Calculated properties

Compound; Space group; Case; Method; Remark; Result; measured
CrRhPtPd; P4mm; -; DFT-HSE06; -; "N(E) within ~0.4 eV of EF 0.538 states/eV per atom; maximum spin magnetic moment on a single atom 3.201 μB"; -
Nb4MoSi3C8; P3m1; -; DFT-PBEsol; -; N(E) within ~0.4 eV of EF 0.458 states/eV per atom; -
ScIn₂S₄; Imma; -; SOGGA; -; N(E) within ~0.4 eV of EF 0.402 states/eV per atom; -
PuSi₃; P4/mmm; -; DFT-PBEsol; -; "N(E) within ~0.4 eV of EF 0.925 states/eV per atom; maximum spin magnetic moment on a single atom 4.116 μB"; -
AlB2-type manganese diboride; -; -; DFT-HSE06; -; "N(E) within ~0.4 eV of EF 0.070 states/eV per atom; maximum spin magnetic moment on a single atom 3.468 μB"; ordered moment = 2.6 μB (for Mn, 77 K)
As₈Te₃; R-3m; at p = 0.5 GPa; rev-vdW-DF2; doubtful: the k-mesh, or the interpolation on it, may be too coarse; N(E) within ~0.4 eV of EF 0.205 states/eV per atom; -
HfMn₂AsP; P4/nmm; -; DFT-r2SCAN; -; "N(E) within ~0.4 eV of EF 0.535 states/eV per atom; near-EF spin polarization 16.49 %; maximum spin magnetic moment on a single atom 3.249 μB"; -
Ni₃Sn₂In; Cmcm; -; SCAN; -; N(E) within ~0.4 eV of EF 0.483 states/eV per atom; -
ReSTe; Cm; -; rev-vdW-DF2; -; N(E) within ~0.4 eV of EF 0.352 states/eV per atom; -
manganese phosphide; Pnma; -; DFT-r2SCAN; -; "N(E) within ~0.4 eV of EF 0.456 states/eV per atom; near-EF spin polarization -39.34 %; maximum spin magnetic moment on a single atom 1.833 μB"; ordered moment = 1.3 μB (for Mn)
Ir₂Pd₂CoNi₃Si₄; Fmm2; +2.25% [010]/[100] shear strain; r2SCAN+SOC; -; N(E) within ~0.4 eV of EF 0.490 states/eV per atom; -
CoPt₂Pd₅; I4/mmm; antiferromagnetic order between adjacent (110) planes; DFT-PBEsol; -; "N(E) within ~0.4 eV of EF 1.496 states/eV per atom; maximum spin magnetic moment on a single atom 2.135 μB"; -
magnesium germanium nitride; R-3m; in the MnGeN₂ lattice; DFT-r2SCAN; -; N(E) within ~0.4 eV of EF 0.439 states/eV per atom; -
AgAu₇CuSn₂; Cm; under uniaxial strain of -2.25% in the [100] direction; DFT (LDA); -; N(E) within ~0.4 eV of EF 0.312 states/eV per atom; -
ZrNbC; P-3m1; -; AM05; -; N(E) within ~0.4 eV of EF 0.748 states/eV per atom; -
Ag12CuIn3; P4/mmm; +1.2% uniaxial strain along [110]; DFT-PBEsol; -; "N(E) within ~0.4 eV of EF 0.288 states/eV per atom; axial stress under uniaxial loading (tensile positive) 1.151 GPa"; -
ordered LaZnAl₀.₇₅In₀.₂₅; Pm; -; rev-vdW-DF2; -; N(E) within ~0.4 eV of EF 0.613 states/eV per atom; -
NiPdAuZn₃; I4/mmm; -; DFT-PBEsol; -; N(E) within ~0.4 eV of EF 0.319 states/eV per atom; -
Ge₁₃C; I-4m2; -; DFT-PBEsol; -; N(E) within ~0.4 eV of EF 0.106 states/eV per atom; -
InB₆As₃Sb₄; R3m; -; DFT (LDA); -; N(E) within ~0.4 eV of EF 0.164 states/eV per atom; -
V2ZrPd4Ge2Si2; Immm; on the lattice of Hf2ZrPd4Ge2Si2; DFT-HSE06; -; N(E) within ~0.4 eV of EF 0.457 states/eV per atom; -
Cd4Sn2STe5; P3m1; on the lattice of Pb4Sn2STe5; DFT (LDA); -; N(E) within ~0.4 eV of EF 0.206 states/eV per atom; -
W₄MoGe₃; I4/mcm; in the Nb₄MoGe₃ lattice; vdW-DF-cx; -; N(E) within ~0.4 eV of EF 0.674 states/eV per atom; -
TaNb₅C₃S₆; Cm; -; HSE06+D3(BJ); -; N(E) within ~0.4 eV of EF 0.213 states/eV per atom; -